Computed values

r2SCAN predicts that trigonal Sr2AlGaSn2H2 [P3m1, #156] has a calculated smallest direct gap of 1.024 eV.

PBEsol gives monoclinic Ge4Sn2Te3Se3 [C2/m, #12] a calculated smallest direct gap of 0.165 eV.

HSE06+D3 predicts that orthorhombic POI3 [Pmn21, #31] (+0.5% uniaxial deformation along [001]) (remark: doubtful: the cell may not be fully relaxed) has a calculated smallest direct gap of 3.301 eV and an energy relative to the unstrained cell of 0.326 meV/atom.

HSE06 gives ScInSi2O7 [Imma] (-1% biaxial strain in the (001) plane) a calculated smallest direct gap of 5.306 eV.

r2SCAN predicts that fluorite zirconium oxide has a calculated smallest direct gap of 4.269 eV. When ZrO2 (monoclinic, P21/c) is measured, the smallest direct gap is 5.3 eV (electron energy loss spectroscopy).

optB88-vdW predicts that CsB3S5 [P1] (+3% uniaxial strain along [100], other dimensions held) has a calculated smallest direct gap of 2.611 eV.

r2SCAN+rVV10 gives C9H5N [P-1] (at 1 GPa) a calculated smallest direct gap of 3.075 eV.

LDA gives rhombohedral La2MoWN6 [R3, #146] a calculated smallest direct gap of 1.430 eV.

PBEsol gives Ge4SPoTe2 [Fmm2] (remark: doubtful: the gap is so narrow that the bands may be crossed or inverted) a calculated smallest direct gap of 0.149 eV.

r2SCAN+D3(BJ) gives triclinic C10H10Cl2HgN6O2 [P-1, #2] (1.5 GPa) a calculated smallest direct gap of 2.373 eV.

HSE06 gives InSc2Al4N7 [R3m] (+2% biaxial strain in the (0001) plane, other dimensions held) a calculated smallest direct gap of 2.641 eV.

r2SCAN gives rhombohedral PbMgSSe [R-3m, #166] a calculated smallest direct gap of 1.428 eV.

r2SCAN0 predicts that triclinic C16H10CdN4O2 [P-1, #2] has a calculated smallest direct gap of 4.369 eV.

evGW0@PBEsol gives orthorhombic Li8SnPbO8 [Amm2, #38] a calculated smallest direct gap of 4.146 eV.

r2SCAN predicts that monoclinic In4GaAlP6 [Cm, #8] has a calculated smallest direct gap of 1.433 eV.

HSE06 predicts that rhombohedral B5P2BiSb2 [R3m, #160] has a calculated smallest direct gap of 0.887 eV.

HSE06 predicts that trigonal KTlZn2P2 [P-3m1, #164] (keeping the RbTlZn2P2 lattice) has a calculated smallest direct gap of 1.691 eV.

HSE06+D3(BJ) gives alpha-Bi2SeO5 (ε_biax = +1.5% in the (010) plane) a calculated smallest direct gap of 4.248 eV.

r2SCAN+D3(BJ) gives monoclinic Tl2Al2Se3Te [Pm, #6] a calculated smallest direct gap of 1.020 eV.

PBEsol predicts that tetragonal Al2GeSe [I-42d, #122] has a calculated smallest direct gap of 1.295 eV.

HSE06 gives orthorhombic CaN6 [Fddd, #70] (ε_biax = -1.2% in the (100) plane) a calculated smallest direct gap of 4.718 eV, an energy relative to the unstrained cell of 1.249 meV/atom and a mean in-plane stress, positive in tension of -0.930 GPa.

HSE06 predicts that orthorhombic Y3GaO6 [Cmc21, #36] (ε_biax = +1% in the (001) plane) has a calculated smallest direct gap of 5.468 eV, an energy relative to the unstrained cell of 2.466 meV/atom and a mean in-plane stress, positive in tension of 2.705 GPa. In the lab, unstrained Y3GaO6 (Cmc21) shows a band gap of 5.49 eV (powder, UV-visible absorption).

AM05 predicts that orthorhombic K2TaNbO6 [Imm2, #44] has a calculated smallest direct gap of 2.006 eV.

HSE06 gives rhombohedral SrB2S4 [R-3, #148] (ε_biax = +2% in the (0001) plane) a calculated smallest direct gap of 4.029 eV, a hole mass (harmonic mean over directions) of 1.839 m_e, an energy relative to the unstrained cell of 5.161 meV/atom and a mean in-plane stress, positive in tension of 1.768 GPa.